DFT results

TiNi6Ge (space group Fm-3m, No. 225) by r2SCAN => bulk modulus 213 GPa
LaPt2Al2(101) surface (space group P4/nmm, No. 129) by r2SCAN => work function Φ 3.15 eV
MgGa2SnN4 (space group I-42m, No. 121) by HSE06 => calculated smallest valence-to-conduction band separation at the same k-point 2.40 eV, calculated E_gap with SO coupling 2.39 eV
monoclinic hafnia (space group P21/c, No. 14), interstitial hydrogen atom (H_i) by derived from the study of a defect (r2SCAN, against HSE06's band edges), and from the study of self-trapping (r2SCAN, with the carrier's self-interaction removed) => energy cost of replacing a hole with a proton -1.34 eV
Fe3B4 (space group Immm), (112) surface, slab: large by learned potential, on a structure that it relaxed and DFT didn't => ΔE_F* (MLFF energy and relaxation, not DFT-relaxed) -0.848 eV
K2AgAs (space group Cmcm, No. 63) by r2SCAN => volume 29.7 Å3/atom; vs experimental value: K2AgAs (C2221): volume 29.86 Å³/atom (diffraction)
AgAl3As2Te2 (space group P-4m2) by r2SCAN+rVV10, without spin-orbit coupling, at 300 K => DOS effective mass of electrons mde 0.71 m_0, valence-band DOS effective mass 4.14 m_0
Mg2ZnAs2 (space group P3m1, No. 156) by r2SCAN+rVV10 => splitting between the lowest and next conduction bands at the conduction band minimum 1.38 eV, minimum splitting between the top two valence bands near the VBM 0.02 eV, mh* along the lightest direction 0.18 m_0, highest hole effective mass in any crystal direction 1.30 m_0, depth of the highest opposite-spin valence state below the valence band maximum 0.00 eV, energy separation between the highest and second-highest valence bands at the VBM k-point 0.11 eV